DFT results

VIr$_2$Be [Fm-3m] by DFT-r2SCAN → largest local moment 0.93 μ_B, magnetization 0.23 T, spin polarization ratio at the Fermi energy (absolute value) 99 %, FM stabilisation energy against the most favourable competing order 11 meV per magnetic atom
Mn$_6$Pt$_9$Zn$_2$Ga$_2$ [P4mm] by DFT-r2SCAN → largest local moment 4.06 μ_B, magnetization 0.00 T, spin polarization ratio at the Fermi energy (absolute value) 0.0 %, FM stabilisation energy against the most favourable competing order -165 meV per magnetic atom
CsVS2 [Immm] by r2SCAN+rVV10 → largest local moment 1.27 μ_B, magnetization 0.00 T, FM stabilisation energy against the most favourable competing order -39.4 meV per magnetic atom
Li$_2$FeO$_3$ [C2/c] by r2SCAN+U → largest local moment 3.25 μ_B, magnetization 0.00 T, FM stabilisation energy against the most favourable competing order -60.7 meV per magnetic atom
Rb3MnO3 [C2/m] by DFT-r2SCAN → largest local moment 2.93 μ_B, magnetization 0.00 T, FM stabilisation energy against the most favourable competing order -95 meV per magnetic atom
K$_3$CoS$_3$ [C2/m] by DFT-PBE → largest local moment 2.39 μ_B, magnetization 0.00 T, FM stabilisation energy against the most favourable competing order -35 meV per magnetic atom
Ca2MnN3 [Immm] by r2SCAN+rVV10 → largest local moment 2.14 μ_B, magnetization 0.16 T, spin polarization ratio at the Fermi energy (absolute value) 72 %, FM stabilisation energy against the most favourable competing order 21 meV per magnetic atom
YCo4Al [P6222] by DFT-r2SCAN → largest local moment 1.86 μ_B, magnetization 0.85 T, spin polarization ratio at the Fermi energy (absolute value) 42 %, FM stabilisation energy against the most favourable competing order 110 meV per magnetic atom; vs observed: YCo4Al (alloy, P6/mmm): ordered moment 1.5 μB (for Co, 2 K, powder neutron diffraction); YCo4Al (alloy, P6/mmm): saturation moment per atom 0.7 μB (4 K, magnetisation to 9 T)
Li$_2$Fe$_3$VO$_8$ [Imm2] by DFT-HSE06 → largest local moment 3.83 μ_B, magnetization 0.41 T, FM stabilisation energy against the most favourable competing order -225 meV per magnetic atom
SrLaMnFeO$_6$ [R3] by r2SCAN+U → largest local moment 3.91 μ_B, magnetization 0.80 T, FM stabilisation energy against the most favourable competing order 21.3 meV per magnetic atom
CaCu$_4$Mn$_3$O$_{12}$ [Im-3] by DFT-r2SCAN → largest local moment 3.14 μ_B, magnetization 0.00 T, spin polarization ratio at the Fermi energy (absolute value) 0.0 %, FM stabilisation energy against the most favourable competing order -42 meV per magnetic atom
CoThV2O8 [I-4m2] by r2SCAN+U (remark: the magnetic order is undecided) → largest local moment 2.73 μ_B, magnetization 0.22 T, FM stabilisation energy against the most favourable competing order 0.0 meV per magnetic atom
K$_3$Pd$_4$F$_{12}$ [P4/mmm] by DFT-r2SCAN → largest local moment 1.17 μ_B, magnetization 0.00 T, FM stabilisation energy against the most favourable competing order -213 meV per magnetic atom
Ac$_2$NiPdO$_6$ [C2/m] by r2SCAN+U → largest local moment 1.61 μ_B, magnetization 0.00 T, FM stabilisation energy against the most favourable competing order -41 meV per magnetic atom
BaFe2OSe2 [Pmmn] by DFT-r2SCAN → largest local moment 2.92 μ_B, magnetization 0.00 T, FM stabilisation energy against the most favourable competing order -107 meV per magnetic atom; vs observed: ordered moment 3.39 μB (for Fe, 2 K, neutron powder diffraction)
V2MoO6 [P42/mnm] by DFT-r2SCAN → largest local moment 1.22 μ_B, magnetization 0.50 T, spin polarization ratio at the Fermi energy (absolute value) 100 %, FM stabilisation energy against the most favourable competing order 30 meV per magnetic atom